| Crystal | Symmetry | System | Functional | Remark | Largest atomic spin magnetic moment [μB] | lab value |
|---|---|---|---|---|---|---|
| MnAl2PbO6 | #146 | - | vdW-DF-cx | not the ground state | 2.681 | - |
| Mg4VO5 | I4/m | spins parallel | AM05 | - | 2.115 | - |
| HgMn6S7 | I-4m2 | - | MS1 | - | 4.502 | - |
| RbFeCl3 | #221 | - | r²SCAN | - | 3.526 | RbFeCl3 (P63/mmc): ordered moment = 2 μB (for Fe, 1.6 K, neutron powder diffraction) |
| SrCo2O3 | #65 | - | HSE03 | doubtful | 1.711 | - |
| PrVOSe2 | #12 | -0.5% biaxial strain in the (001) plane | HSE06 | - | 1.914 | - |
| In2MnZr2S6 | C2/m | - | r²SCAN | - | 4.299 | - |
| La2NiSnO6 | #123 | at 6 GPa | LAK | - | 1.698 | - |